Computed values

formula  symmetry  case  theory  remark  net magnetic moment [μB/atom]  experiment
CoGaF6  #148  -  HSE06  -  0.5  -
MnRhPtAl  #216  -  PBEsol+SOC  -  1.1  -
TiAg2  #63  -  r²SCAN  not the ground state  0.2  -
EuAg3Ga  #107  -  HSE06  doubtful: it relaxed to a cell whose proportions differ from the given one's by over 8%  1.4  -
MnRu2Sb  #166  -  N12  -  0.0  -
Ba3FeBi2O9  #164  strained +6.75% in shear between [11-20] and [1-100]  HISS  -  0.3  -
MnSiO3 (manganese metasilicate)  #148  -0.8% isotropic strain within the (0001) plane  HSE06  -  0.0  -
CuAu3F8  C2/m  -  HSE06+D3(BJ)  -  0.0  -
AgCu2AlO4  #121  -  HISS  -  0.2  -
Ni7Hg  #225  -  PBEsol  -  0.4  -
cubic LaFeO3  Pm-3m  -  r2SCAN+rVV10  -  0.8  LaFeO3 (orthorhombic perovskite, Pnma): saturation moment per atom = 0.0088 μB (single crystal, in a saturating field, weak ferromagnetic moment of canted antiferromagnet, bulk)
Ru7Al2  P-3m1  -  OFR2  -  0.2  -
ordered Cs0.5Rb1.5CuO2  #38  -  HSE06  -  0.2  -
ScMnCo4  F-43m  -  LDA  -  1.5  -
MgGdPtGe2  #119  -  LDA+U  -  1.4  -
Co2TiAl  #123  -  PBEsol  -  0.2  Co2TiAl (Fm-3m): saturation moment per atom = 0.185 μB